Calculated properties

rhombohedral BiBaO3 by HSE06 -> volume 16.4 Å³ per atom; vs experiment: volume = 16.52 Å³/atom (diffraction)
ZnMg2Te3 [Immm, orthorhombic] by SevenNet-0 (machine-learned potential) -> volume 25.9 Å³ per atom
SnSi3O8 [Cmmm, orthorhombic] by PET-MAD-S 1.6 (machine-learned potential) -> volume 8.8 Å³ per atom
CsAsF4 [C2, monoclinic] by HSE06 -> volume 22.3 Å³ per atom; vs experiment: CsAsF4 (P21): volume = 21.10 Å³/atom (diffraction)